First-principles data

With GGA-PBEsol, we obtain for ordered Ga0.5In0.5N [P3m1] a theoretical lowest direct bandgap of 0.207 eV. Experiment gives Ga0.5In0.5N (alloy, wurtzite, P63mc) a band gap of 1.75 eV (film, 295 K, optical absorption). Calculations on Y2In3GaN6 [Cm] with GGA-PBEsol yield a volume per atom of 15.5 Å³ per atom. With mBJ, we obtain for Mn2OS [P2_1/m] (-2.4% biaxial strain in the (100) plane) a theoretical lowest direct bandgap of 1.196 eV. With GGA-PBE, we obtain for YScInN3 [P-3m1] (P-3m1 order with 33% unlike pairs) a m_h* (harmonic average over directions) of 0.429 m_e and an energy per atom referenced to the P3m1 atomic arrangement of 0.373 meV atom⁻¹. With GGA-PBEsol, we obtain for YAlN2 [Pmmn] a mass per unit volume of 5.215 g/cm^3, an average nearest-neighbour interatomic distance of 2.121 Å, an a-axis length of 3.111 Å, a b-axis lattice constant of 4.701 Å, a cell length c of 6.266 Å and an Y-site bond length averaged over the 6 nearest neighbours of 2.346 Å. With r2SCAN+rVV10, we obtain for Sc2In2AlN5 [R3m] a m_h* (harmonic average over directions) of 0.578 m_e. With GGA-PBEsol, we obtain for ordered Sn0.25Ge0.75O2 [Cmmm] (+2.4% uniaxial strain along [010]) a theoretical lowest direct bandgap of 1.035 eV. Calculations on Se [P3_121] (-2% uniaxial strain along [11-20]) with r2SCAN+D3(BJ) (remark: doubtful: it relaxed to a cell whose proportions differ from the given one's by over 8%) yield a m_h* (harmonic average over directions) of 0.362 m_e, an elastic strain energy of 0.575 meV atom⁻¹ and a uniaxial stress σ (positive in tension) of -0.255 GPa. Measurements on unstrained Se (trigonal, P3121) find a hole mass of 1.4 m_e (density-of-states). With MACE-MPA-0 (machine-learned potential), we obtain for RuIr2Co2 [I4/mmm] a Voigt–Reuss–Hill shear modulus of 164.2 GPa, a Hill-averaged Young's modulus of 415.2 GPa, a C11 of 563.6 GPa, a C12 of 105.1 GPa, a C13 of 225.8 GPa and a C33 of 409.7 GPa. Calculations on ordered Sn0.25Ge0.25Si0.5O2 [Pmmm] (+0.8% uniaxial strain along [010]) with GGA-PBEsol yield a volume per atom of 9.5 Å³ per atom. With GGA-PBEsol, we obtain for Sr2LaRuO6 [R-3] (remark: not the ground state) a ΔH_f of -2.43 eV per atom. Calculations on magnesite (MgCO3) [R-3c] (+3% biaxial strain in the (0001) plane) with optB88-vdW yield a volume per atom of 9.9 Å³ per atom. Experimentally, unstrained MgCO3 (R-3c) has a volume of 9.32 Å³/atom (diffraction). Calculations on Ga2AlN3 [P3m1] (+0.8% uniaxial strain along [0001]) with LDA yield a volume per atom of 10.9 Å³ per atom. With GGA-PBEsol, we obtain for Ba3ZrTi2O9 [Pmm2] (-2.4% uniaxial strain along [010]) an a-axis length of 4.077 Å, a b-axis lattice constant of 11.74 Å, a cell length c of 4.171 Å, a mass per unit volume of 6.181 g/cm^3, an average nearest-neighbour interatomic distance of 2.104 Å and a shortest Ti nearest-neighbour distance of 1.819 Å. With HSE06@PBE, we obtain for Mg2ZnCl6 [C2/m] (-1% biaxial strain in the (100) plane) a theoretical lowest direct bandgap of 6.188 eV. With PET-OMAD-S (machine-learned potential), we obtain for B2 RuAl [Pm-3m] (remark: without LO-TO splitting) a highest-frequency Γ mode without LO–TO splitting of 317 cm-1. With GGA-PBE, we obtain for AlB2N3 [Cm] (+1% uniaxial strain along [001]) a volume per atom of 8.8 Å³ per atom. With rev-vdW-DF2, we obtain for CoZrH3 [Cmcm] a mass per unit volume of 6.528 g/cm^3, an average nearest-neighbour interatomic distance of 1.743 Å, an a-axis length of 3.526 Å, a b-axis lattice constant of 10.34 Å, a cell length c of 4.277 Å and a Zr-site bond length averaged over the 3 nearest neighbours of 2.123 Å. Measurements on it find a density of 6.5 g/cm³ and a = 3.527, b = 10.463, c = 4.343 Å (powder, 298 K, diffraction, on the paper's own axes). With RPBE, we obtain for Fe3Co6InAl2 [Immm] (-3.6% biaxial strain in the (001) plane) a net magnetization of 1.24 Bohr magnetons per atom. With GGA-PBEsol, we obtain for Pb2SnZr3O9 [P-3m1] an electron band mass of 0.29 m_e. With GGA-PBE, we obtain for B2 RuNb a density of electronic states g(E) within roughly 0.2 eV on either side of the Fermi level of 1.599 states/eV per atom and a mean Fermi velocity ⟨v_F⟩ of 3.068 10⁵ m/s. Calculations on rock-salt HfN [Fm-3m] with GGA-PBEsol yield a ΔH_f of -1.95 eV per atom. Experiment gives it a formation enthalpy of -88.2 kcal/mol (B1, 298 K). With PET-MAD-S 1.6 (machine-learned potential), we obtain for Pb2SnSe2Te [I4mm] (-1.5% uniaxial strain along [100]) a volume per atom of 31.3 Å³ per atom. With PW91, we obtain for rhombohedral Sb [R-3m] (remark: doubtful) a density of electronic states g(E) within roughly 0.4 eV on either side of the Fermi level of 0.161 states/eV per atom.